DFT results

Calculations on trigonal LiAu2 (#164) (+1.2% (0001) biaxial strain) with SevenNet-l3i5 (machine-learned potential) yield a cell volume per atom of 17 A^3/atom. With PBE, we obtain for β-Ge3N4 a cell volume per atom of 13 A^3/atom. Calculations on tetragonal TaZr2C3 (#139) (constrained to the TaZr2N3 lattice) with PBE yield a density of electronic states g(E) within roughly 0.2 eV on either side of the Fermi level of 0.228 states/eV per atom. In experiments on SbK3 (Fm-3m), the volume is 38.29 Å³/atom (diffraction). Calculations on cubic SbK3 with PBE yield a cell volume per atom of 38 A^3/atom. Calculations on rhombohedral RuCo3Si4 (#146) (+2% (0001) biaxial strain) with MACE-MPA-0 (machine-learned potential) yield an elastic strain energy of 10.96 meV/atom and an avg. in-plane stress (+ = tension) of 7.427 GPa. Calculations on a sheet of Sn3MgO4 with PBEsol (remark: doubtful) yield an IP of 5.4 eV. With HSE06@PBE, we obtain for rhombohedral CdZnTe2 (#160) (+2.25% [1-100]/[11-20] shear strain) a computed E_g of 1.5 eV. Calculations on rhombohedral KNaNb2O6 (#160) (+2.4% [0001]/[1-100] shear strain) with PBE yield an elastic strain energy of 0.364 meV/atom and a shear stress component of 0.455 GPa. As measured, MnCo2Al (B2/L21) has a saturation moment per atom of 1 μB (spontaneous magnetisation at 4.2 or 5 K). With LDA, we obtain for tetragonal MnCo2Al (#139) a total magnetic moment per atom of 0.0 μ_B/atom. Calculations on orthorhombic Cu6SbAsSe8 (#38) with r2SCAN yield a lattice parameter a of 7.930 Å, a b lattice parameter of 7.943 Å, a cell length c of 11.19 Å, a density of 5.697 g/cm³, a ⟨d_NN⟩ of 2.408 Å and a shortest As–neighbor distance in the first coordination shell of 2.478 Å. Calculations on tetragonal KLaZr2O6 (#121) with RPBE (remark: doubtful: it includes the strain energy of another functional's geometry) yield a ΔH_f of -3.0 eV atom⁻¹. In experiments on Bi0.5Na0.5TiO3 (rhombohedral perovskite, R3c), the band gap is 3.07 eV (powder, UV-vis absorption). Calculations on NaBiTi2O6 (C2/m) with r2SCAN0 yield a computed smallest direct gap of 4.981 eV. With PBE+D3(BJ), we obtain for monoclinic P2TeO8 (#12) a ΔH_f of -1.5 eV atom⁻¹. With PBE, we obtain for hcp Pt (#194) (remark: doubtful: it includes the strain energy of another functional's geometry) a ΔE vs. FCC of 58.28 meV/atom. Calculations on Bi2InN3 (Immm) with LDA (VWN) yield a density of electronic states g(E) within roughly 0.2 eV on either side of the Fermi level of 0.091 states/eV per atom. Calculations on orthorhombic ZrGeO4 (#31) (+3% (100) biaxial strain) with MS2 yield a hole effective mass m_h* harmonically averaged over directions of 2.011 m0, an elastic strain energy of 21.15 meV/atom and an avg. in-plane stress (+ = tension) of 9.840 GPa. Experiment gives unstrained CaSe (Fm-3m) a smallest direct gap of 4.9 eV. With PBE0, we obtain for rocksalt CaSe (#225) ([111] axis strained uniaxially by +1.2%) a computed smallest direct gap of 4.805 eV. With MACE-MPA-0 (machine-learned potential), we obtain for RuNiCo2 (R3m) a ΔH_f of 0.1 eV atom⁻¹. With PBE+D3(BJ), we obtain for monoclinic Ta2W2S5Se3 (#8) (+1.5% (100) biaxial strain) a lattice parameter a of 25.07 Å, a b lattice parameter of 3.330 Å, a cell length c of 5.765 Å, a density of 7.981 g/cm³, a ⟨d_NN⟩ of 2.462 Å and a shortest Ta–neighbor distance in the first coordination shell of 2.454 Å. Calculations on monoclinic SnGe3S4 (#6) with PBE (remark: doubtful: it includes the strain energy of another functional's geometry) yield a ΔH_f of -0.3 eV atom⁻¹. With PBE, we obtain for orthorhombic Al2PCl (#31) an effective mass of electrons of 0.29 m0. With PBE+U, we obtain for LiMn2N2F2 (Cm) (-0.5% biaxial strain in the (001) plane) (remark: not the ground state) a maximum local spin moment of 4.089 μB. With AM05, we obtain for rhombohedral MgZnO2 (#166) ([0001] axis strained uniaxially by -2%) an elastic strain energy of 3.525 meV/atom and a uniaxial stress σ (positive in tension) of -5.205 GPa. In experiments on LaLuO3 (Pnma), the optical gap is 5.6 eV (at an unstated temperature, on a single crystal). With AM05, we obtain for LaLuO3 (P3m1) a computed E_g of 4.1 eV. With PBE0@PBE, we obtain for monoclinic Sn3GeS8 (#10) a computed E_g of 2.3 eV. With PBEsol, we obtain for orthorhombic TaWCN (#25) a ΔH_f of -0.8 eV atom⁻¹. Calculations on KLaSi4 (Pmmm) with PET-OMat-S (machine-learned potential) yield a ΔH_f of -0.2 eV atom⁻¹. Calculations on trigonal In4Ga2P3Sb3 (#156) with PET-MAD-S 1.6 (machine-learned potential) yield a Voigt–Reuss–Hill shear modulus of 25.17 GPa, a Young's modulus E in the Hill approximation of 64.96 GPa, an elastic stiffness coefficient c11 of 82.43 GPa, an elastic stiffness coefficient c12 of 32.06 GPa, an elastic stiffness coefficient c13 of 32.44 GPa and an elastic stiffness coefficient c33 of 110.6 GPa. Calculations on trigonal MgZn2O3 (#164) with PBE+D4 (remark: without LO-TO splitting) yield an ω_max(Γ) of 555 cm-1. Calculations on tetragonal Hg5S4Te (#119) with PBE yield a cell volume per atom of 29 A^3/atom. With PBE0@PBE, we obtain for tetragonal AsF5 (#87) a computed smallest direct gap of 6.940 eV. With MACE-MPA-0 (machine-learned potential), we obtain for ZnHfO3 (R3c) (remark: doubtful) a bulk modulus B_0 of 187 GPa.